Task: estimate the Slack's formula on r2SCAN's elastic constants result for ZnGeAsP [I212121].
Answer: lattice thermal conductivity at 300 K by Slack's formula 12.09 W/(m K)

Task: estimate the Slack's formula on r2SCAN's elastic constants result for SrZr4(AsO4)6 [R-3].
Answer: lattice thermal conductivity at 300 K by Slack's formula 3.6 W/(m K)

Task: estimate the Slack's formula on r2SCAN's elastic constants result for monoclinic AlNbO4 [C2/m].
Answer: lattice thermal conductivity at 300 K by Slack's formula 10.1 W/(m K)
When AlNbO4 (C2/m) is measured, the thermal conductivity is 2 W/(m K) (polycrystal, 90.6% dense, 298 K, laser flash with DSC heat capacity).

Task: estimate the Slack's formula on r2SCAN's elastic constants result for α-AgGaO2.
Answer: lattice thermal conductivity at 300 K by Slack's formula 4.03 W/(m K)

Task: estimate the Slack's formula on r2SCAN's elastic constants result for TlHgO [C2/m].
Answer: lattice thermal conductivity at 300 K by Slack's formula 0.4 W/(m K)

Q: What does Slack's formula on r2SCAN+U's elastic constants give for VO [Pmmn]?
A: The lattice thermal conductivity at 300 K by Slack's formula is 35.6 W/(m K).

Q: What does Slack's formula on r2SCAN's elastic constants give for LaMnSbO6 [P312]?
A: The lattice thermal conductivity at 300 K by Slack's formula is 6.38 W/(m K).

Task: estimate the Slack's formula on r2SCAN's elastic constants result for LiGaMo2O8 [P-1].
Answer: lattice thermal conductivity at 300 K by Slack's formula 1.93 W/(m K)

Task: estimate the Slack's formula on r2SCAN's elastic constants result for ZnBeO2 [Pna21].
Answer: lattice thermal conductivity at 300 K by Slack's formula 9.3 W/(m K)

Q: What does Slack's formula on r2SCAN's elastic constants give for chalcopyrite CuGaTe2?
A: The lattice thermal conductivity at 300 K by Slack's formula is 3.8 W/(m K).
In experiments on it, the thermal conductivity is 5.5 W/(m K) (polycrystal, 97% dense, 300 K, absolute steady-state method).

Q: What does Slack's formula on r2SCAN's elastic constants give for Mg2GaCr3S8 [R-3m]?
A: The lattice thermal conductivity at 300 K by Slack's formula is 3.46 W/(m K).

Task: estimate the Slack's formula on r2SCAN's elastic constants result for ZrSiO4 [I41/amd].
Answer: lattice thermal conductivity at 300 K by Slack's formula 15.5 W/(m K)
Experiment gives it a thermal conductivity of 6.1 W/(m K) (zircon, ceramic).